Formula & Symmetry & System & Functional & Remark & Result & experiment \\
\hline
AgAu3Se2 & R-3m & - & AM05 & - & density of states within about 0.2 eV of the Fermi energy 0.468 states/eV per atom & - \\
Fe3Pt2Ni3 & Pmmm & - & PBE & - & density of states within about 0.2 eV of the Fermi energy 0.682 states/eV per atom; spin polarization ratio near the Fermi energy -42.17 %; maximum local spin moment 2.897 Bohr magnetons & - \\
ZnInAl & P4mm & - & LDA & - & density of states within about 0.2 eV of the Fermi energy 0.351 states/eV per atom & - \\
TaNb2CN2 & Imm2 & - & PBE & - & density of states within about 0.2 eV of the Fermi energy 0.286 states/eV per atom & - \\
SnC & P3m1 & - & PW91 & - & density of states within about 0.2 eV of the Fermi energy 0.106 states/eV per atom & - \\
HgIn & R-3m & - & PBE & - & density of states within about 0.2 eV of the Fermi energy 0.442 states/eV per atom; average Fermi velocity 11.89 10⁵ m/s & - \\
FeCo2Pd & Pmm2 & - & LDA (VWN) & - & density of states within about 0.2 eV of the Fermi energy 0.961 states/eV per atom; average Fermi velocity 2.551 10⁵ m/s; spin polarization ratio near the Fermi energy -66.32 %; maximum local spin moment 2.609 Bohr magnetons & - \\
AgIn & P-6m2 & - & PBEsol & - & density of states within about 0.2 eV of the Fermi energy 0.285 states/eV per atom; average Fermi velocity 11.22 10⁵ m/s; Drude plasma energy ħω_p averaged over directions 7.608 eV; intraband plasma energy for polarisation parallel to the basal plane 7.707 eV; unscreened plasma frequency along c 7.407 eV; directionally averaged resistivity–mean free path product 11.00 10⁻¹⁶ Ω m² & - \\
Ta2W2S4Te3Se & - & isolated sheet & PBEsol & - & density of states within about 0.2 eV of the Fermi energy 0.633 states/eV per atom & - \\
NaCl-type PaC & - & - & PBEsol & - & density of states within about 0.2 eV of the Fermi energy 0.806 states/eV per atom; average Fermi velocity 4.901 10⁵ m/s & - \\
CuO & P42/mmc & - & LDA & - & density of states within about 0.2 eV of the Fermi energy 0.549 states/eV per atom; average Fermi velocity 3.034 10⁵ m/s; polycrystalline shear modulus in the Voigt-Reuss-Hill approximation 18.37 GPa; E_VRH 53.38 GPa; elastic tensor component C11 251.7 GPa; elastic tensor component C12 101.2 GPa & CuO (C2/c): shear modulus = 47 GPa (polycrystal, measured elastic data extrapolated to full density), Young's modulus = 125 GPa (polycrystal, measured elastic data extrapolated to full density) \\
ZrBr3 & P63/mcm & +2.4% biaxial strain parallel to (11-20), zero out-of-plane strain & optB88-vdW & doubtful & density of states within about 0.2 eV of the Fermi energy 0.437 states/eV per atom & - \\
TaSnS3Se & - & isolated sheet & LDA & - & density of states within about 0.2 eV of the Fermi energy 0.382 states/eV per atom & - \\
C16 Zr2Fe & - & uniaxial ε_[100] = +1.5%, ε⊥ = 0 & LDA & - & density of states within about 0.2 eV of the Fermi energy 1.043 states/eV per atom & - \\
Pb2Si3C3Sn2 & R3m & under an applied pressure of 12 GPa & r2SCAN & - & density of states within about 0.2 eV of the Fermi energy 0.258 states/eV per atom & - \\
SnGe7 & Cm & biaxially strained by +2% in the (001) plane & PBE & - & density of states within about 0.2 eV of the Fermi energy 0.061 states/eV per atom; E_strained − E_unstrained 6.770 meV/atom; mean biaxial stress (tension positive) 2.033 GPa & - \\
RuFe & Cmmm & - & PBE & - & density of states within about 0.2 eV of the Fermi energy 1.303 states/eV per atom; average Fermi velocity 3.643 10⁵ m/s; spin polarization ratio near the Fermi energy 5.65 %; maximum local spin moment 2.637 Bohr magnetons & - \\
Ti2TaPd3Ge3 & Amm2 & biaxially strained by -1.5% in the (100) plane & r2SCAN & - & density of states within about 0.2 eV of the Fermi energy 0.444 states/eV per atom; E_strained − E_unstrained 6.131 meV/atom; mean biaxial stress (tension positive) -4.218 GPa & - \\
ZrVSiN & R3m & - & PBE & - & density of states within about 0.2 eV of the Fermi energy 0.629 states/eV per atom; average Fermi velocity 3.284 10⁵ m/s & - \\
CaWO3 & Pm-3m & - & PBEsol & - & density of states within about 0.2 eV of the Fermi energy 0.320 states/eV per atom & - \\
LaCeH6 & R-3m & -3.6% biaxial strain in the (11-20) plane, other dimensions held & PBEsol & doubtful & density of states within about 0.2 eV of the Fermi energy 0.882 states/eV per atom & - \\
PtSTe & P-6m2 & keeping the WSTe lattice & LDA & - & density of states within about 0.2 eV of the Fermi energy 0.617 states/eV per atom & - \\
AuCu3-type LaPb3 & - & - & PBE & doubtful & density of states within about 0.2 eV of the Fermi energy 0.643 states/eV per atom; average Fermi velocity 5.162 10⁵ m/s & - \\
LiGe2C4 & Amm2 & - & PBEsol & - & density of states within about 0.2 eV of the Fermi energy 0.306 states/eV per atom & - \\